Computed values

1. B14Mo4V (P-6m2): PBE cell volume per atom 8.4 Å³/atom
2. BiCo2Na3O12W2 (P1): r2SCAN+U cell volume per atom 11.6 Å³/atom
3. NaRbSe (Pnma): PBE cell volume per atom 31.1 Å³/atom
4. LiAsH2 (P-421m): r2SCAN cell volume per atom 15.2 Å³/atom
5. Cu3F12K3Mn (C2/c): HSE06 cell volume per atom 14.1 Å³/atom
6. F4Gd3N2Rb (P-3m1): r2SCAN+rVV10 cell volume per atom 15.9 Å³/atom
7. ClIrTe2 (P21/c): r2SCAN+rVV10 cell volume per atom 25.1 Å³/atom
8. LaLuWO6 (P21): r2SCAN cell volume per atom 14.6 Å³/atom
9. Cu2MnSn (Fm-3m): PBE cell volume per atom 15.2 Å³/atom [expt.: volume 14.72 Å³/atom (diffraction)]
10. cubic double perovskite barium zinc tungstate: r2SCAN cell volume per atom 13.4 Å³/atom [expt.: volume 13.37 Å³/atom (diffraction)]
11. Br4RbTl3 (Pm-3m), NM calculation: r2SCAN+rVV10 cell volume per atom 36.8 Å³/atom
12. LiN2Ta (I41/amd): r2SCAN cell volume per atom 10.0 Å³/atom
13. Cs4CuO4 (P-1): r2SCAN cell volume per atom 24.6 Å³/atom
14. CrPuO3 (Pnma): r2SCAN+U cell volume per atom 11.5 Å³/atom
15. Sr2CrWO6 (I4/m): r2SCAN cell volume per atom 12.0 Å³/atom
16. CsRb2TaTe5 (Cm): r2SCAN+rVV10 cell volume per atom 41.3 Å³/atom